Q: What does HSE06@PBE give for defect chalcopyrite cadmium thioaluminate (at p = 6 GPa)?
A: The calculated smallest direct gap is 4.221 eV.
When CdAl2S4 (I-4) is measured, the optical gap is 3.94 eV (assuming a direct transition, at 85 K, from optical transmittance and reflectance, on a single crystal).

Q: What does LDA give for AlIn<sub>5</sub>N<sub>6</sub> in No. 8 (uniaxial strain ∥ [100]: +1.5%)?
A: The calculated smallest direct gap is 0.297 eV.

Task: estimate the HSE result for ZrGeO<sub>4</sub> (zirconium germanate) in No. 65.
Answer: calculated smallest direct gap 2.924 eV

Q: What does HSE06@PBE give for willemite-II silicon nitride (biaxially strained by -1.5% in the (110) plane)?
A: The calculated smallest direct gap is 5.628 eV.
In experiments on unstrained Si3N4 (Fd-3m), the band gap is 5.05 eV.

Q: What does MS2 give for Al<sub>4</sub>N<sub>3</sub>P in No. 6?
A: The calculated smallest direct gap is 0.867 eV.

Task: estimate the PBE+D3(BJ) result for Al<sub>2</sub>GaSb<sub>3</sub> in No. 156.
Answer: calculated smallest direct gap 0.554 eV

Q: What does PBE0@PBE give for HfGeSi<sub>2</sub>O<sub>8</sub> in No. 119 (biaxially strained by -1.6% in the (001) plane)?
A: The calculated smallest direct gap is 3.792 eV.

Q: What does HSE06@PBE give for AlInPAs in No. 25?
A: The calculated smallest direct gap is 1.818 eV.